rVV10 predicts that ZrTiSe$_4$ in P2/m (+3% equibiaxial strain in (100)) (remark: without LO-TO splitting) has a highest optical phonon frequency at Γ of 248 cm⁻¹.
PET-OMat-S (machine-learned potential) predicts that W$_6$PtGa in Pm$\bar{3}$ (remark: without LO-TO splitting) has a highest optical phonon frequency at Γ of 241 cm⁻¹.
r2SCAN predicts that germanium(IV) oxide in I4/m (remark: without LO-TO splitting) has a highest optical phonon frequency at Γ of 836 cm⁻¹. As measured, GeO2 (rutile, P42/mnm) has a highest zone-centre phonon of 870 cm⁻¹ (single crystal, B2g, Raman).
rigid-ion Morse (force field) predicts that dinickel orthosilicate spinel (remark: without LO-TO splitting) has a highest optical phonon frequency at Γ of 892 cm⁻¹. Experiment gives Ni2SiO4 (Fd-3m) a highest zone-centre phonon of 849 cm⁻¹ (spinel, Raman).
r2SCAN predicts that NiInCu$_2$ in I$\bar{4}$m2 (at the lattice parameters of NiAgCu$_2$) (remark: without LO-TO splitting) has a highest optical phonon frequency at Γ of 255 cm⁻¹.
SevenNet-l3i5 (machine-learned potential) predicts that La$_2$PtAuZn$_4$ in Amm2 (remark: without LO-TO splitting) has a highest optical phonon frequency at Γ of 175 cm⁻¹.
r2SCAN predicts that NiAuIn2 in P4/mmm (at 10 GPa) (remark: without LO-TO splitting) has a highest optical phonon frequency at Γ of 186 cm⁻¹.
PET-OMat-S (machine-learned potential) gives Hg2MgZn3S6 in Cm (+4.5% shear strain between [001] and [010]) (remark: without LO-TO splitting) a highest optical phonon frequency at Γ of 342 cm⁻¹.